## LaBiAl₂O₆ (space group R32)
GGA-PBE results
cell volume per atom: 11.1 Å³/atom

## B20 MnSi (space group P2₁3)
PET-OMat-S (machine-learned potential) results
cell volume per atom: 11.6 Å³/atom
experiment: volume = 11.82 Å³/atom (diffraction)

## CsAuO (space group Cmcm)
GGA-PBEsol results
cell volume per atom: 29.7 Å³/atom
experiment: CsAuO (I4/mmm): volume = 26.54 Å³/atom (diffraction)

## Cu₂MgSi₂O₆ (space group R-3)
MACE-MPA-0 (machine-learned potential) results
cell volume per atom: 13.0 Å³/atom